When Cu2Si2U (I4/mmm) is measured, the ordered moment is 2 μB (for U, neutron powder diffraction). According to r²SCAN, Cu2Si2U (space group I4/mmm, No. 139) has a density of states within about 0.4 eV of the Fermi level of 0.606 states/eV per atom, a spin polarisation near the Fermi level of 64.37 % and a largest spin moment on one atom of 2.330 μB. According to vdW-DF2, Al3AsNSb (space group Cm, No. 8) has a density of states within about 0.4 eV of the Fermi level of 0.197 states/eV per atom. At the HSE level, neutral interstitial antimony (Sb_i) in Al3As4In3Sb2 (space group Cm, No. 8) (36-atom cell, chemical potentials of the pure elements) (remark: doubtful: it includes the strain energy of another functional's geometry) shows a formation energy of 3.53 eV. According to optPBE-vdW, an aluminum dopant on a magnesium site (AlMg) in GaMgPd2 (space group Fm-3m, No. 225) (substituted fraction x = 1/8) has a density of states within about 0.4 eV of the Fermi level of 0.394 states/eV per atom. According to GGA-PBEsol, In2Ti3 (space group R-3m, No. 166) has an elastic constant C13 of 56.64 GPa, an elastic constant C33 of 186.6 GPa, an elastic constant C44 of 60.61 GPa, a largest spin moment on one atom of 0.633 μB, a Poisson's ratio (Hill average) of 0.345 and a longitudinal speed of sound in a polycrystal of 4.851 km/s. At the optB86b-vdW level, a neutral selenium vacancy defect (VSe) in a sheet of S4Se2Sn3 (periodic cell with 36 atoms) (remark: doubtful) shows a work function of 5.03 eV. At the rVV10 level, a sheet of GaInSSe (space group P3m1, No. 156) (thickness of 4 layers) (remark: doubtful) shows an ionization energy of 5.85 eV. According to GGA-PBEsol, AuGeLa2(110) (space group P4/mmm, No. 123) (t_film = 5.1 Å) has a surface energy of 0.81 J/m2. At the LDA level, NbSn2(101) (space group I4/mcm, No. 140) (t_film = 4.3 Å) shows a work function of 4.39 eV. According to PET-OMat-S (machine-learned potential), the (101) surface of Ta4FePt (space group P4/mcc) (3.9 Å film) has a surface energy of 2.44 J/m2. According to r2SCAN+rVV10, neutral cobalt on the molybdenum site (CoMo) in CoMo2Ni (space group I4/mmm, No. 139) (periodic cell with 32 atoms) has a density of states within about 0.4 eV of the Fermi level of 0.729 states/eV per atom, a spin polarisation near the Fermi level of 21.35 %, a net spin moment of the cell of 10.9 μB and a largest spin moment on one atom of 1.839 μB. At the r²SCAN level, a neutral Ag-on-Bi antisite in Pd6AgBi (space group P4/mmm) (32-atom cell) shows a mean outward shift of the defect site's first shell of neighbours of -0.025 Å and a largest shift of a host atom of 0.033 Å. According to HSE12+SOC, AuC2Rb(110) (space group P4/mmm, No. 123) (t_film = 12.6 Å) has an electron affinity of 2.41 eV. According to GGA-PBEsol, AgHg2InS2Se2 (space group Fmm2, No. 42) has a volume of 26.3 Å³/atom. At the r2SCAN+D3(BJ)-ATM level, Ag2Cu7(11-20) (space group P-31m, No. 162) (t_film = 6.8 Å) shows a work function of 4.47 eV. According to HSE, Bi2BrS4Sc (space group C2/m, No. 12) has a lattice constant a of 12.70 Å, a lattice constant b of 3.830 Å and a lattice constant c of 9.655 Å. According to GGA-PBEsol, an yttrium dopant on a lanthanum site (YLa) in BLaNPt (space group P4/nmm, No. 129) (substituted fraction x = 1/8) has a density of states within about 0.4 eV of the Fermi level of 0.292 states/eV per atom. At the r²SCAN level, a neutral Pd vacancy in Mg3Y3RhPd2 (space group P31m) (27-atom cell) shows a mean outward shift of the defect site's first shell of neighbours of 0.043 Å and a largest shift of a host atom of 0.070 Å. According to GGA-PBEsol, AlPdTiZn(110) (space group F-43m, No. 216) (t_film = 10.9 Å) has a surface energy of 1.50 J/m2. According to vdW-DF-cx, FeInRh2(110) (space group Fm-3m, No. 225) (t_film = 6.5 Å) has a work function of 4.54 eV. According to r²SCAN, Ba2O4Ta(001) (space group I4/mmm, No. 139) (t_film = 6.6 Å) has a density of states within about 0.2 eV of the Fermi level of 0.305 states/eV per atom. According to MACE-MPA-0 (machine-learned potential), a neutral platinum vacancy defect (VPt) in Pt2SSe (space group P-4m2, No. 115) (32-atom cell, chemical potentials of the pure elements) has a formation energy of 0.76 eV. According to r²SCAN, a neutral Ru vacancy (site 2 of 2) in Zr2Ru3PdSi3 (space group Amm2) (36-atom cell, from the pure elements) has a formation energy of 1.51 eV. According to GGA-PBEsol, O4TiV (space group I4_1md, No. 109) has a volume of 10.0 Å³/atom.